Computed values

BeCdSSe in P3m1 by DSH → theoretical E_gap 2.27 eV
ZnCuTiGe in Pmmm by PET-OMAD-S (machine-learned potential) → B0 121 GPa
CaTa2O6 in P4/mmm, on the lattice of SrTa2O6 by hybrid DFT (HSE06) → theoretical Eg (direct) 4.191 eV
ordered AlP0.25As0.5Sb0.25 in P-42m by mBJ → mh* (harmonic average over directions) 0.312 mₑ
Rh2PdAl in I4/mmm, on the lattice of Rh2PdSn by DFT (r2SCAN) → near-Fermi-level density of states (DOS, window half-width ≈ 0.2 eV) 1.355 states/eV per atom, avg. Fermi velocity vF 2.102 10⁵ m/s, direction-averaged Drude plasma frequency 3.654 eV, free-carrier plasma energy in the ab plane 3.665 eV, intraband plasma frequency ωp (E ∥ c) 3.634 eV, product of resistivity and electron mean free path, averaged over directions 10.33 10⁻¹⁶ Ω m²
TiMo4Al3 in I4/mmm, on the lattice of TiCu4Al3 by PET-OMat-S (machine-learned potential) (remark: without LO-TO splitting) → ω_max(Γ) 415 cm^-1
1T-hafnium(IV) selenide, under uniaxial strain of -2% in the [0001] direction by r²SCAN+D3(BJ) → a-axis lattice constant 3.750 angstrom, unit cell dimension c 6.074 angstrom, density 7.553 g/cm^3, avg. NN distance rNN 2.661 angstrom, shortest Se–neighbor distance in the first coordination shell 2.661 angstrom, longest Se–X distance (X = first-shell neighbor) 2.661 angstrom [measured: unstrained HfSe2 (P-3m1): density 7.46 g/cm³; unstrained HfSe2 (hexagonal, P-3m1): a = 3.75 Å]
Nb2Ta3TiC6 in P3m1 by AM05 → formation enthalpy -0.69 eV/atom
MgCd3Se2S2 in Cmm2 by DFT (r2SCAN) → average distance from Se to its 4 nearest neighbors 2.621 angstrom
PbGe2Br6 in C2/m by DFT (PBEsol) (remark: doubtful: it relaxed to a cell whose proportions differ from the given one's by over 8%) → theoretical E_gap 2.67 eV
In2Sc3YN6 in P3m1, under biaxial strain of +3% in the (10-10) plane by HISS (remark: without LO-TO splitting) → ω_max(Γ) 664 cm^-1
chalcopyrite magnesium silicon arsenide, under biaxial strain of +0.8% in the (100) plane by DD-r²SCANH → theoretical Eg (direct) 2.000 eV [measured: unstrained MgSiAs2 (I-42d): band gap 1.83 eV]
Ti3ZrHf2N6 in C2/m, 12 GPa by DFT (r2SCAN) → average volume per atom 10.2 Å3/atom
ordered W0.75Mo0.25S0.75Se1.25 in P3m1 by r²SCAN0 → theoretical E_gap 1.69 eV
Bi2TaNbO8 in P2 by DFT-LDA (remark: doubtful: it includes the strain energy of another functional's geometry) → mixing enthalpy with respect to P2/c BiNbO4 and P2/c BiTaO4 0.317 meV atom⁻¹
Ti6P in P-31m by hybrid DFT (HSE06) → near-Fermi-level density of states (DOS, window half-width ≈ 0.2 eV) 0.391 states/eV per atom, G_VRH 73.30 GPa, E_Hill 182.3 GPa, elastic constant C11 240.6 GPa, elastic constant C12 64.49 GPa, elastic constant C13 65.22 GPa
ordered Hf0.5Ti1.5GaN in P3m1 by DFT (PBEsol) → elastic constant C33 296.6 GPa, elastic constant C44 126.7 GPa, Poisson's ratio νH in the Hill approximation 0.223, vL (polycrystal) 6.498 km s⁻¹, transverse acoustic velocity vT in polycrystalline form 3.880 km s⁻¹, θD from elastic constants 539.4 K
WSSe in P-6m2, shear strain of +2.4% between the [1-100] and [0001] directions by r²SCAN+rVV10 → theoretical E_gap 0.97 eV [measured: WSSe (P3m1): optical gap 1.84 eV (film, 1 layer, photoluminescence band centre)]
CuRh in I4_1/amd by DFT (r2SCAN) → density 10.85 g/cm^3, avg. NN distance rNN 2.619 angstrom, a-axis lattice constant 3.703 angstrom, unit cell dimension c 7.427 angstrom, average Rh-site bond length (12 nearest neighbors) 2.621 angstrom
OsSrK2O6 in Fm-3m by DFT (PBEsol) → vL (polycrystal) 5.061 km s⁻¹, transverse acoustic velocity vT in polycrystalline form 2.604 km s⁻¹, θD from elastic constants 348.1 K
CuNi3 in P4/mmm by hybrid DFT (HSE06) → net magnetization 0.50 μB per atom
ZrInNaF6 in P312 by DFT (r2SCAN) → formation enthalpy -3.30 eV/atom
AuCu in I41/amd by MS1 (remark: doubtful: it includes the strain energy of another functional's geometry) → formation enthalpy -0.07 eV/atom [measured: AuCu (phase not stated): formation enthalpy -4.46 kcal/mol, or -0.0967 eV/atom (298.15 K)]
SnZrSe2Te2 in P3m1, lattice parameters set to ZrTiSe2Te2 values by r²SCAN+rVV10 → wavenumber of the lowest-lying optical phonon at the Brillouin zone centre (negative if imaginary) 25.35 cm^-1
HfTiRuPtSb2 in Cc by hybrid DFT (HSE06) → average volume per atom 19.9 Å3/atom
LuSeF in P4/nmm by DFT (r2SCAN) → average volume per atom 16.9 Å3/atom
chalcopyrite beryllium silicon nitride, under biaxial strain of -1.5% in the (100) plane by PET-OMat-S (machine-learned potential) → strain energy per atom 5.165 meV atom⁻¹, average of the two in-plane principal stresses (tension taken as positive) -6.596 GPa
AlPtGe in F-43m by hybrid DFT (HSE06) → formation enthalpy -0.76 eV/atom
nickel monoxide in P4_2/mmc by OFR2 → theoretical E_gap 0.00 eV [measured: NiO (rocksalt (cubic), Fm-3m): band gap 4.3 eV]
AuKRbP in P2_1/m by DFT (PBEsol) → average volume per atom 28.8 Å3/atom
CuTl2SbS4 in I-42m by hybrid DFT (HSE06) (remark: doubtful) → theoretical E_gap 0.60 eV
Bi2Pt2Pd in R-3m, under biaxial strain of +2% in the (0001) plane by DFT (PBEsol) (remark: without LO-TO splitting) → ω_max(Γ) 174 cm^-1